Benchmark for SrCa(CO3)2 (Pmc21)

Volume. Calculations give 12.81 Å³/atom with DFT (PBE), 12.31 Å³/atom with r2SCAN meta-GGA, 12.85 Å³/atom with CHGNet 0.3.0 (machine-learned potential), 11.84 Å³/atom with r2SCAN+rVV10 and 12.82 Å³/atom with SevenNet-l3i5 (machine-learned potential). Measurements give 12.24 Å³/atom (diffraction).